Calculated properties

GaPSe4 (P-42c), at 1 GPa
functional: HSE06+D3
cell parameter a: 6.043 Å
lattice parameter c: 8.827 Å
mass density: 4.292 g/cc
nearest-neighbor distance averaged over all atoms: 2.247 Å
distance from selenium to the closest atom in its first coordination shell: 2.217 Å
distance from selenium to the furthest atom in its first coordination sphere: 2.400 Å

HfZr4TiN6 (P4mm)
functional: r2SCAN
cell parameter a: 3.202 Å
lattice parameter c: 13.61 Å
mass density: 8.037 g/cc
nearest-neighbor distance averaged over all atoms: 2.216 Å

CuAgCl2 (P-4m2)
functional: PBEsol
cell parameter a: 3.800 Å
lattice parameter c: 5.974 Å
mass density: 4.663 g/cc
nearest-neighbor distance averaged over all atoms: 2.357 Å
average nearest-neighbor distance around Cu (CN = 4): 2.291 Å

SnGe8C (R3m)
functional: r2SCAN
cell parameter a: 3.945 Å
lattice parameter c: 48.60 Å
mass density: 5.415 g/cc
nearest-neighbor distance averaged over all atoms: 2.345 Å

V5Pd (Cmmm), at 4.5 GPa
functional: r2SCAN
cell parameter a: 4.344 Å
cell parameter along the b axis: 12.19 Å
lattice parameter c: 2.978 Å
mass density: 7.603 g/cc
nearest-neighbor distance averaged over all atoms: 2.482 Å
distance from palladium to the closest atom in its first coordination shell: 2.619 Å

CaPd2P2 (P4/mmm)
functional: r2SCAN
cell parameter a: 4.104 Å
lattice parameter c: 5.006 Å
mass density: 6.199 g/cc
nearest-neighbor distance averaged over all atoms: 2.494 Å

Rh2In3 (P-3m1), at 8 GPa
functional: r2SCAN
cell parameter a: 4.402 Å
lattice parameter c: 5.409 Å
mass density: 10.07 g/cc
nearest-neighbor distance averaged over all atoms: 2.672 Å
distance from rhodium to the closest atom in its first coordination shell: 2.670 Å
distance from rhodium to the furthest atom in its first coordination sphere: 3.021 Å

Ba2HgO3 (R-3m)
functional: r2SCAN
cell parameter a: 4.026 Å
lattice parameter c: 29.17 Å
mass density: 6.366 g/cc
nearest-neighbor distance averaged over all atoms: 2.348 Å

Cd5Sn3Se8 (R-3m), -1.5% biaxial strain in the (0001) plane
functional: r2SCAN
cell parameter a: 8.113 Å
lattice parameter c: 20.38 Å
mass density: 6.647 g/cc
nearest-neighbor distance averaged over all atoms: 2.862 Å
distance from selenium to the closest atom in its first coordination shell: 2.829 Å
distance from selenium to the furthest atom in its first coordination sphere: 2.958 Å

ordered GaTe0.5S0.5 (P6_3mc), at 1 GPa
functional: HSE06+D3
cell parameter a: 3.820 Å
lattice parameter c: 16.15 Å
mass density: 4.869 g/cc
nearest-neighbor distance averaged over all atoms: 2.460 Å
distance from sulfur to the closest atom in its first coordination shell: 2.404 Å
distance from sulfur to the furthest atom in its first coordination sphere: 2.404 Å

W2Mo2S7Se (P3m1)
functional: r²SCAN+D3(BJ)
cell parameter a: 3.183 Å
lattice parameter c: 24.93 Å
mass density: 6.550 g/cc
nearest-neighbor distance averaged over all atoms: 2.413 Å

orthorhombic barium silicide, +1% uniaxial strain along [001]
functional: r2SCAN
cell parameter a: 9.013 Å
cell parameter along the b axis: 6.740 Å
lattice parameter c: 11.72 Å
mass density: 3.612 g/cc
nearest-neighbor distance averaged over all atoms: 2.734 Å
distance from silicon to the closest atom in its first coordination shell: 2.387 Å
observed: BaSi2 (Pnma): a = 8.92, b = 6.75, c = 11.57 Å (diffraction, on the paper's own axes); unstrained BaSi2 (orthorhombic BaSi2 type, Pnma): density = 3.68 g/cm³

YZrAs2 (C2/m)
functional: r2SCAN
cell parameter a: 6.865 Å
cell parameter along the b axis: 3.963 Å
lattice parameter c: 6.928 Å
mass density: 6.161 g/cc
nearest-neighbor distance averaged over all atoms: 2.786 Å
average nearest-neighbor distance around As (CN = 6): 2.813 Å

ZrNbV4 (F-43m), -0.5% uniaxial strain along [111]
functional: r2SCAN
cell parameter a: 7.226 Å
mass density: 6.829 g/cc
nearest-neighbor distance averaged over all atoms: 2.690 Å
distance from vanadium to the closest atom in its first coordination shell: 2.542 Å
distance from vanadium to the furthest atom in its first coordination sphere: 2.566 Å
average Poisson strain: 0.257 %

Ba2Ag2S2Se (C2/m), +1.5% biaxial strain in the (001) plane
functional: HSE06
cell parameter a: 15.30 Å
cell parameter along the b axis: 4.522 Å
lattice parameter c: 6.263 Å
mass density: 5.059 g/cc
nearest-neighbor distance averaged over all atoms: 2.745 Å
distance from barium to the closest atom in its first coordination shell: 3.118 Å

Ti2PtCuAl2 (P-6m2)
functional: r2SCAN
cell parameter a: 4.346 Å
lattice parameter c: 5.482 Å
mass density: 7.561 g/cc
nearest-neighbor distance averaged over all atoms: 2.583 Å

scheelite-type zirconium orthogermanate
functional: r2SCAN
cell parameter a: 4.879 Å
lattice parameter c: 10.59 Å
mass density: 6.004 g/cc
nearest-neighbor distance averaged over all atoms: 1.837 Å
average nearest-neighbor distance around Ge (CN = 4): 1.775 Å
observed: a = 4.87, c = 10.57 Å (scheelite type)

MnNiO2 (Cmmm), at 4 GPa
functional: PBEsol
remark: doubtful
cell parameter a: 5.952 Å
nearest-neighbor distance averaged over all atoms: 2.070 Å
distance from nickel to the closest atom in its first coordination shell: 2.064 Å
distance from nickel to the furthest atom in its first coordination sphere: 2.121 Å

AgCuZn2 (I-4m2)
functional: r2SCAN
cell parameter a: 3.729 Å
lattice parameter c: 8.083 Å
mass density: 8.927 g/cc
nearest-neighbor distance averaged over all atoms: 2.637 Å

CsRbKSb (F-43m)
functional: r2SCAN
cell parameter a: 8.792 Å
mass density: 3.706 g/cc
nearest-neighbor distance averaged over all atoms: 3.807 Å

1T-tantalum(IV) selenide (P-3m1), +1% uniaxial strain along [1-100]
functional: r²SCAN+D3(BJ)
cell parameter a: 3.506 Å
lattice parameter c: 6.266 Å
mass density: 8.485 g/cc
nearest-neighbor distance averaged over all atoms: 2.591 Å
distance from tantalum to the closest atom in its first coordination shell: 2.591 Å
distance from tantalum to the furthest atom in its first coordination sphere: 2.596 Å
observed: unstrained TaSe2 (1T, P-3m1): a = 3.477, c = 6.272 Å, density = 8.569 g/cm³

GaAlAsSb (Pmm2)
functional: r2SCAN
cell parameter a: 4.184 Å
cell parameter along the b axis: 4.189 Å
lattice parameter c: 5.917 Å
mass density: 4.698 g/cc
nearest-neighbor distance averaged over all atoms: 2.529 Å
distance from antimony to the closest atom in its first coordination shell: 2.620 Å

La2Pd2GeAs (P-6m2)
functional: r2SCAN
cell parameter a: 4.369 Å
lattice parameter c: 8.289 Å
mass density: 7.735 g/cc
nearest-neighbor distance averaged over all atoms: 2.766 Å
distance from lanthanum to the closest atom in its first coordination shell: 3.254 Å
distance from lanthanum to the furthest atom in its first coordination sphere: 3.275 Å

MgHg3S2Te2 (R3m)
functional: r2SCAN
cell parameter a: 4.401 Å
lattice parameter c: 43.14 Å
mass density: 6.508 g/cc
nearest-neighbor distance averaged over all atoms: 2.644 Å

MgLa2FeO6 (R-3)
functional: PBEsol
cell parameter a: 5.464 Å
lattice parameter c: 13.09 Å
mass density: 6.680 g/cc
nearest-neighbor distance averaged over all atoms: 1.994 Å

BaFI (P-6m2)
functional: r2SCAN
cell parameter a: 4.487 Å
lattice parameter c: 5.208 Å
mass density: 5.181 g/cc
nearest-neighbor distance averaged over all atoms: 2.951 Å
observed: BaFI (P4/nmm): density = 5.45 g/cm³ (Eu-doped)

AlB2PAs2 (Imm2), -1% uniaxial strain along [010]
functional: PBEsol
cell parameter a: 3.509 Å
cell parameter along the b axis: 10.42 Å
lattice parameter c: 5.109 Å
mass density: 4.077 g/cc
nearest-neighbor distance averaged over all atoms: 2.062 Å
distance from aluminum to the closest atom in its first coordination shell: 2.312 Å

SrTiF6 (R-3m), -0.75% biaxial strain in the (0001) plane
functional: r2SCAN
cell parameter a: 7.103 Å
lattice parameter c: 7.014 Å
mass density: 4.055 g/cc
nearest-neighbor distance averaged over all atoms: 1.960 Å
distance from titanium to the closest atom in its first coordination shell: 1.865 Å
distance from titanium to the furthest atom in its first coordination sphere: 1.865 Å

MnP-type platinum monogermanide (Pnma), -3% biaxial strain in the (001) plane
functional: r2SCAN
cell parameter a: 5.603 Å
cell parameter along the b axis: 3.606 Å
lattice parameter c: 6.334 Å
mass density: 13.89 g/cc
nearest-neighbor distance averaged over all atoms: 2.468 Å
distance from platinum to the closest atom in its first coordination shell: 2.468 Å
observed: PtGe (Pnma): a = 5.732, b = 3.701, c = 6.088 Å (diffraction, on the paper's own axes)

rubidium dichloroiodate (RbICl2) (R-3m)
functional: r2SCAN
cell parameter a: 6.144 Å
lattice parameter c: 12.40 Å
mass density: 3.480 g/cc
nearest-neighbor distance averaged over all atoms: 2.814 Å
average distance from Cl to the nearest atom: 2.559 Å

ScInAlN3 (P3m1), at 8 GPa
functional: r2SCAN
cell parameter a: 3.094 Å
lattice parameter c: 7.560 Å
mass density: 6.063 g/cc
nearest-neighbor distance averaged over all atoms: 2.153 Å
distance from indium to the closest atom in its first coordination shell: 2.253 Å
distance from indium to the furthest atom in its first coordination sphere: 2.285 Å

KHI2 (I4/mcm)
functional: r2SCAN
cell parameter a: 8.044 Å
lattice parameter c: 8.648 Å
mass density: 3.489 g/cc
nearest-neighbor distance averaged over all atoms: 2.357 Å